Calculated properties

Co4PtNi2Al (space group R-3m); WC; density of states within about 0.2 eV of the Fermi energy: 1.368 states/eV per atom; spin polarisation of the electronic states near the Fermi level: -67.47 %; largest atomic spin magnetic moment: 1.402 μ_B
monoclinic ZrSi3O8 (space group P2/m); MACE-MPA-0+D3(BJ) (machine-learned potential); arithmetic mean of the Voigt and Reuss shear moduli: 162.1 GPa; E_VRH: 405.4 GPa; polycrystalline Poisson's ratio ν (Hill average): 0.251; polycrystalline longitudinal sound velocity: 10.26 km s⁻¹; isotropic aggregate VS: 5.920 km s⁻¹; Debye temperature from elastic constants: 938.0 K
orthorhombic Ru7Ni3 (space group Amm2), (100) in-plane biaxial strain of -0.8%; r2SCAN; density of states within about 0.2 eV of the Fermi energy: 1.026 states/eV per atom; E_strain: 3.266 meV atom⁻¹; ⟨σ∥⟩ (tension positive): -5.081 GPa
Na2PdC2 (space group P-3m1), at 10 GPa; PBEsol; mean atomic volume: 15 Å³ per atom
cubic Na4MnCu3F12 (space group Im-3m); r2SCAN; largest atomic spin magnetic moment: 4.220 μ_B
tetragonal Pb2HfTiO6 (space group P4/mmm); PBE; mean atomic volume: 13 Å³ per atom
hexagonal WSi2 (space group P6222), ε_biax = -3.6% in the (0001) plane, all other strains zero; HSE06; theoretical direct band gap: 1.205 eV
trigonal AlBN2 (space group P3m1), under 20 GPa; PBE; min. optical phonon freq. at Γ (imag. as negative): 146.6 cm⁻¹; ⟨ε∞⟩: 4.736
La2O2Sb2Se3S, ultrathin sheet; PBE (remark: doubtful); E_vac − E_VBM: 4.7 eV
tetragonal Ba3Sn2Te7 (space group I4/mmm); optB88-vdW; theoretical energy band gap: 0.0 eV
CsCl-type NbRu; PBEsol; mean atomic volume: 15 Å³ per atom [observed: volume = 16.14 Å³/atom (diffraction)]
Mn2HgTe3 (space group I-4m2), no spin; r2SCAN; mean atomic volume: 27 Å³ per atom